DFT results

Task: estimate the MACE-MPA-0 (machine-learned potential) result for monoclinic Al4P2AsSb in No. 8.
Answer: shear modulus (Hill average) 34.06 GPa and Young's modulus (Hill average) 89.46 GPa

Task: estimate the PBE+SOC result for a sheet of WSSe.
Answer: calculated smallest direct gap 1.429 eV

Q: What does PBE+D3(BJ) give for hexagonal MoReS4 in No. 187?
A: The volume is 17.0 Å³ per atom.

Task: estimate the PBE result for tetragonal stannic oxide in No. 137 (remark: without LO-TO splitting).
Answer: highest zone-center phonon 665 cm⁻¹
Experimentally, SnO2 (rutile, P42/mnm) has a highest zone-centre phonon of 779.5 cm⁻¹ (powder, 80 K, Raman spectroscopy).

Q: What does HSE06@PBE give for monoclinic InGaAl2P4 in No. 6?
A: The calculated smallest direct gap is 2.248 eV.

Task: estimate the vdW-DF-cx result for trigonal TiMo3CN3 in No. 156 (+1.6% biaxial strain in the (0001) plane).
Answer: volume 10.2 Å³ per atom

Q: What does PET-OMAD-S (machine-learned potential) give for a sheet of GeSe (+3% biaxial strain in its plane)?
A: The lowest optical phonon at the zone centre (negative if imaginary) is 74.19 cm⁻¹.

Q: What does LDA give for trigonal ordered InSe0.5S0.5 in No. 164?
A: The electron effective mass is 0.07 electron masses.